trigonal AgBiTe2 (silver bismuth telluride) in P3m1
functional: PBEsol
volume: 30.6 Å³ per atom
observed: AgBiTe2 (P-3m1): volume = 29.89 Å³/atom (diffraction)

orthorhombic RuNbI6 in F222
functional: r2SCAN+rVV10
volume: 33.7 Å³ per atom

rhombohedral Zr3ON2S2 in R-3m
functional: r2SCAN+rVV10
volume: 15.3 Å³ per atom

cubic Cs2GeBr6 in Fm-3m
functional: HSEsol
volume: 33.8 Å³ per atom

tetragonal HgAu2O2 in P41212
functional: r2SCAN+D4
volume: 16.3 Å³ per atom

tetragonal LiBO2 (lithium metaborate) in P41212
functional: r2SCAN
volume: 7.2 Å³ per atom
observed: LiBO2 (P21/c): volume = 9.26 Å³/atom (diffraction)

orthorhombic BaGeO3 (barium germanate) in Cmc21
functional: HSE06
volume: 17.6 Å³ per atom

tetragonal Mn7O8 in I4/mmm
functional: r2SCAN+U
volume: 11.2 Å³ per atom

zircon-type ScPO4 in I41/amd
functional: HSE06
volume: 10.5 Å³ per atom
observed: volume = 10.43 Å³/atom (diffraction)

monoclinic Tl4Cr8O25 in Cm
functional: r2SCAN+U
volume: 15.8 Å³ per atom

Re5Os2B4 in R3m
functional: r2SCAN
volume: 11.6 Å³ per atom

rhombohedral KBaCoF6 in R-3m
functional: r2SCAN+U
volume: 13.9 Å³ per atom

rhombohedral Na2OsSbO6 in R32
functional: r2SCAN+rVV10
volume: 11.1 Å³ per atom

orthorhombic La2ReN3 in Immm
functional: r2SCAN
volume: 15.7 Å³ per atom

double perovskite La2CoFeO6 in R-3
functional: PBE
volume: 11.6 Å³ per atom

tetragonal MnCl2 (manganese dichloride) in I-42d
functional: r2SCAN+U
volume: 28.2 Å³ per atom

hexagonal RbHg3 in P63/mmc, non-spin-polarized
functional: r2SCAN
volume: 33.1 Å³ per atom

half-Heusler YNiBi in F-43m
functional: PBE
volume: 22.8 Å³ per atom

trigonal CaZn2N2 in P-3m1
functional: r2SCAN
volume: 12.2 Å³ per atom

NaBiS2 in R-3m
functional: HSE06+D3
volume: 22.4 Å³ per atom

cubic BeCl2 (beryllium chloride) in I213
functional: r2SCAN
volume: 79.2 Å³ per atom
observed: BeCl2 (Ibam): volume = 22.58 Å³/atom (diffraction)

Hg4Cd in P213
functional: r2SCAN
volume: 26.0 Å³ per atom

monoclinic Mn2O3 (dimanganese trioxide) in P21/c
functional: r2SCAN+U+rVV10
volume: 10.4 Å³ per atom
observed: Mn2O3 (Ia-3): volume = 10.44 Å³/atom (diffraction)

triclinic MnV(BO3)2 in P-1
functional: r2SCAN+U
volume: 9.3 Å³ per atom

orthorhombic TiMoGe in Pnma
functional: r2SCAN
volume: 15.8 Å³ per atom

hexagonal Li7ZnB2 in P-6
functional: PBE
volume: 14.9 Å³ per atom

rhombohedral Rb2HgF4 in R3m
functional: HSE06
volume: 22.0 Å³ per atom

tetragonal Cu4SiP8 in I41/a
functional: HSE06
volume: 16.4 Å³ per atom

orthorhombic K3CoO2(O2) in Pmmm
functional: r2SCAN+U
volume: 20.1 Å³ per atom

orthorhombic K2SnAs2 in Ibam
functional: r2SCAN+rVV10
volume: 33.1 Å³ per atom

Ho3AsS6 in R3
functional: r2SCAN+rVV10
volume: 23.5 Å³ per atom

BAsO3 in R3
functional: r2SCAN+rVV10
volume: 13.3 Å³ per atom